## body-centered cubic K
DFT-PBE results
mean atomic volume: 73.1 Å³/atom
experimental value: volume 71.77 Å³/atom (66 K, diffraction)

## ε-TiH2 (I4/mmm)
DFT (LDA) results
mean atomic volume: 6.8 Å³/atom
experimental value: volume 7.25 Å³/atom (diffraction)

## CuAu-ordered AlGaN$_2$
DFT-PBEsol results
mean atomic volume: 10.9 Å³/atom

## fluorite-type SrCl$_2$ (Fm-3m)
DFT-r2SCAN results
mean atomic volume: 28.3 Å³/atom
experimental value: volume 28.30 Å³/atom (diffraction)

## perovskite MgKH$_3$, -2.25% [111] uniaxial strain
PBE+D3(BJ) results
mean atomic volume: 12.1 Å³/atom
experimental value: unstrained MgKH3 (Pm-3m): volume 13.04 Å³/atom (diffraction)

## V (Im-3m), +1% biaxial strain in the (001) plane
MEAM (force field) results
mean atomic volume: 14.1 Å³/atom
experimental value: unstrained V (Im-3m): volume 13.86 Å³/atom (diffraction)

## CoTe (P6$_3$/mmc)
CHGNet 0.3.0 (machine-learned potential) results
mean atomic volume: 17.5 Å³/atom

## cubic AlSb
PBEsol+D3(BJ) results
mean atomic volume: 28.3 Å³/atom
experimental value: volume 28.86 Å³/atom (diffraction)

## CdKAs (P4/nmm)
DFT (LDA) results
mean atomic volume: 25.4 Å³/atom

## CuAl (Pmmn)
DFT-r2SCAN results
mean atomic volume: 13.2 Å³/atom
experimental value: CuAl (C2/m): volume 14.03 Å³/atom (diffraction)

## diamond-cubic Ge, at p = 2 GPa
RPBE results
mean atomic volume: 23.8 Å³/atom
experimental value: Ge (Fd-3m) at ambient pressure: volume 22.64 Å³/atom (298 K, diffraction)

## rock-salt PbS
PET-MAD-S 1.6 (machine-learned potential) results
mean atomic volume: 26.8 Å³/atom
experimental value: volume 26.06 Å³/atom (250 K, diffraction)

## Pb$_3$CaSe$_4$ (Pm-3m)
vdW-DF-C09 results
mean atomic volume: 28.3 Å³/atom

## AuLi$_3$ (Fm-3m)
SCAN results
mean atomic volume: 14.8 Å³/atom
experimental value: volume 15.64 Å³/atom (diffraction)

## Cr$_3$V (Fm-3m)
AM05 results
mean atomic volume: 11.4 Å³/atom

## fcc Ag, biaxial ε$_∥$ = -1%, (001) plane
EAM (force field) results
mean atomic volume: 17.0 Å³/atom
experimental value: unstrained Ag (Fm-3m): volume 16.87 Å³/atom (diffraction)

## GaBaSiH (Cm)
PET-OMAD-S (machine-learned potential) results
mean atomic volume: 20.0 Å³/atom
experimental value: GaBaSiH (P3m1): volume 21.11 Å³/atom (diffraction)

## AlB2-type MgB2 (P6/mmm)
PET-OMat-S (machine-learned potential) results
mean atomic volume: 9.6 Å³/atom
experimental value: volume 9.68 Å³/atom (diffraction)

## NbTaC$_2$ (P-3m1)
DFT-PBEsol results
mean atomic volume: 11.6 Å³/atom

## zinc-blende ZnO, +2.4% [110] uniaxial strain
DFT-r2SCAN results
mean atomic volume: 11.8 Å³/atom
experimental value: unstrained ZnO (P63mc): volume 11.90 Å³/atom (298 K, diffraction)

## Al$_2$RhTa (P4/mmm)
DFT-PBE results
mean atomic volume: 15.5 Å³/atom

## Al$_2$GaNP$_2$ (P3m1), biaxial ε$_∥$ = -2.25%, (0001) plane
PET-MAD-S 1.6 (machine-learned potential) results
mean atomic volume: 16.3 Å³/atom

## Rh$_2$LaGe$_2$ (I4/mmm)
DFT-r2SCAN results
mean atomic volume: 18.7 Å³/atom

## rock-salt SrTe (Fm-3m), at p = 2 GPa
DFT-r2SCAN results
mean atomic volume: 35.8 Å³/atom